Calculated properties

[PET-OMat-S (machine-learned potential)] CaLaIrCu (P3m1): ΔE_f = -0.40 eV atom⁻¹
[CHGNet 0.3.0 (machine-learned potential)] orthorhombic MoS3 (Imma), +2% biaxial strain in the (001) plane: frequency of the lowest Γ-point optical mode (negative values denote imaginary frequencies) = -178.5 cm⁻¹
[PBEsol] TiP-type ZrAs (P6_3/mmc), at 10 GPa: intrinsic resistivity at 300 K = 24.8 uOhm cm; vs experiment: ZrAs (P63/mmc) at ambient pressure: resistivity = 393 μΩ cm (powder, 300 K, four-lead)
[r²SCAN] rock-salt AlN, -2.4% biaxial strain in the (001) plane: E(ε) − E(0) = 16.55 meV/atom, mean biaxial stress (tension positive) = -14.15 GPa
[PBEsol] hexagonal TiSn (P6/mmm): mean density of states in a window of roughly ±0.2 eV centred on E_F = 1.095 states/eV per atom, spin polarization around the Fermi energy = -10.47 %, largest on-site spin moment = 0.104 Bohr magnetons, unscreened plasma energy averaged over polarisation directions = 3.327 eV, in-plane Drude plasma frequency = 3.712 eV, intraband plasma energy for polarisation parallel to the c axis = 2.377 eV
[GFN1-xTB (tight binding)] Ga7N2P2As3 (R3m), +0.75% biaxial strain in the (0001) plane: atomic volume = 20.6 A^3/atom
[HSE06] Cu6InSn (P-6m2): mean density of states in a window of roughly ±0.2 eV centred on E_F = 0.243 states/eV per atom
[PBEsol] tetragonal TiIr2In (I4/mmm): longitudinal acoustic velocity (polycrystalline average) = 4.994 km/s, isotropic aggregate V_S = 2.615 km/s, Debye temperature derived from elastic moduli = 349.7 K
[PBE0-1/3] tetragonal CdGa2PbAs4 (I-42m): computed smallest valence-to-conduction band gap at the same k-point = 1.198 eV
[LDA] Li2LaBiSe2S2 (P2/m) (remark: doubtful: the cell and its end members may not have kept one structure): energy of mixing ΔE_mix (reference states: Li2LaBiSe4 and Li2LaBiS4, both in space group P2/m) = 20.56 meV/atom
[r²SCAN] rhombohedral CdAlPSe (R3m), on the lattice of ZnAlPSe: mean nearest-neighbour distance = 2.351 Å, average Cd-site bond length (4 nearest neighbors) = 2.507 Å
[PBEsol] cubic ordered Sn0.375Si0.625 (P-43m): frequency of the lowest Γ-point optical mode (negative values denote imaginary frequencies) = 64.54 cm⁻¹